At the DFT-r2SCAN level, PtSn4 (P3121) shows a volume of 24.3 Å³ per atom. In the lab, PtSn4 (Ccce) shows a volume of 23.39 Å³/atom (diffraction).
At the DFT-r2SCAN level, MgRuRhIrGeSi (Pnma) shows a volume of 14.3 Å³ per atom.
According to DFT-r2SCAN, Ti₁₀Ge₃Si₃ (P-62m, no. 189) has a volume of 15.7 Å³ per atom.
According to DFT-r2SCAN, V8Fe23CuB32 (Pmm2) (no spin) has a volume of 8.0 Å³ per atom.